BiCuSeCl2 (Pnma): theory against experiment

### Band gap
| source | value | notes |
|---|---|---|
| measured | 1.33 eV | powder, 300 K, diffuse reflectance |
| HSE06 | 1.79 eV | calculated |
| r2SCAN+rVV10 | 0.94 eV | calculated |
| r2SCAN+D4 | 0.95 eV | calculated |